Compound; Symmetry; Case; Method; Remark; Result; measured
Ge₂SiC; Pmm2; -; PET-MAD-S 1.6 (machine-learned potential); -; V/N 16.7 A^3/atom; -
rhombohedral BFO; R3c; +1.6% [0001] uniaxial strain; PBE; not the ground state; "DOS near EF (about ±0.2 eV) 0.597 states/eV per atom; spin polarisation near the Fermi level -53.77 %; highest spin magnetic moment among all atomic sites 3.214 μ_B"; unstrained BiFeO3 (R3c): ordered moment 3.8 μB (for Fe, approximate)
MoMnAl; I4mm; -; PET-OMat-S (machine-learned potential); -; formation energy -0.22 eV/atom; -
SnZnPbS₄; R3m; -; LDA; -; V/N 24.0 A^3/atom; -
ordered Sc₀.₅In₀.₅N; P4̄m2; -; PBE0; -; computed min. direct gap 3.475 eV; -
TiAg₄S₄; I4̄2m; -; PBEsol; -; V/N 21.0 A^3/atom; -
WMoGe2Si2; Cm; -2% biaxial strain in the (001) plane; PBEsol; -; V/N 13.7 A^3/atom; -
Sn₂Ge₅Pb; R3m; -; r2SCAN+rVV10; -; DOS near EF (about ±0.2 eV) 0.142 states/eV per atom; -
CSi2; Cm; -; LDA; -; formation energy 0.24 eV/atom; -
VOTe; Pmn21; -; PET-OMat-S (machine-learned potential); doubtful: it relaxed to a cell whose proportions differ from the given one's by over 8%; minimum optical phonon frequency ω_min at the Γ point (imaginary modes negative) 47.23 1/cm; -
sodium iodide; Fm3̄m; P = 2 GPa; LDA; -; V/N 28.3 A^3/atom; NaI (Fm-3m) at ambient pressure: volume 33.90 Å³/atom (diffraction)
ordered Ga₀.₂Sc₀.₈N; I4/m; -; PET-OMat-S (machine-learned potential); -; V/N 11.3 A^3/atom; -